| compound | space group | case | method | remark | result | experiment |
|---|---|---|---|---|---|---|
| Al2 Fe1 Mn1 | No. 123 | - | optB86b-vdW | - | N(E) within ~0.2 eV of EF 0.791 states/eV per atom; average Fermi velocity 2.692 10⁵ m/s; spin polarization near EF -57.21 %; largest local spin magnetic moment μ_spin 2.149 μ_B | - |
| Ni2Cu | I4/mmm | +1% biaxial strain in the (001) plane | MACE-MPA-0 (machine-learned potential) | - | volume 11.4 A^3/atom | - |
| Ge7Si5 | Cm | - | GFN1-xTB (tight binding) | - | volume 23.3 A^3/atom | - |
| CoCuAl2 | P-6m2 | - | PET-OMat-S (machine-learned potential) | - | lowest Γ-point phonon frequency excluding acoustic modes (imaginary reported as negative) 117.8 cm-1 | - |
| La1 Nb1 O4 | No. 115 | - | SevenNet-0+D3(BJ) (machine-learned potential) | doubtful | volume 12.3 A^3/atom | La1 Nb1 O4 (C2/c): volume = 13.95 Å³/atom (diffraction) |
| Au2 Cd3 Ni3 | No. 47 | ε_biax = +0.8% in the (001) plane | DFT-PBE | - | longest Ni bond length in the first coordination shell 2.941 angstrom; out-of-plane strain normal to (001) -0.974 % | - |
| Si2GeO6 | C222 | +0.75% biaxial strain in the (001) plane | DFT-PBEsol | doubtful | hole effective mass (harmonic mean over directions) 2.829 m0 | - |
| Mg1 N2 Sn1 | No. 156 | - | vdW-DF-C09 | - | elastic stiffness coefficient c44 41.65 GPa | - |
| Al1 Ga2 Lu1 O6 | No. 146 | - | DFT-PBEsol | - | conduction-band effective mass 0.31 m0 | - |
| Cu13 Ni2 Sb12 | No. 5 | - | DFT-PBE | - | calculated lowest unoccupied minus highest occupied band energy on the Brillouin-zone sampling grid (can exceed the band gap, 0 if smaller than 0.1 eV) 0.00 eV | - |
| Li4NiPdAs4 | C2/m | +1% biaxial strain in the (001) plane, other dimensions held | DFT (LDA) | - | N(E) within ~0.2 eV of EF 0.207 states/eV per atom; elastic strain energy 1.394 meV/atom; direction-averaged in-plane stress σip (positive for tension) 1.337 GPa | - |
| Ge1 Si1 | No. 44 | - | DFT (LDA) | - | volume 20.6 A^3/atom | - |
| Ca3 Se1 Si1 | No. 156 | - | DFT (LDA) | - | heat of formation -0.84 eV per atom | - |
| Al1 Ga2 P3 | No. 156 | +2% (0001) biaxial strain, out-of-plane dimension fixed | HSE06@PBE | - | calculated direct gap Eg,dir 2.376 eV | - |
| Mo1 S1 Te1 | No. 186 | - | HSE06@PBE | - | calculated direct gap Eg,dir 1.847 eV | - |
| Ag1 F4 Li1 | No. 14 | [100] axis strained uniaxially by +1.5% | PBE0@PBE | - | calculated direct gap Eg,dir 4.529 eV | - |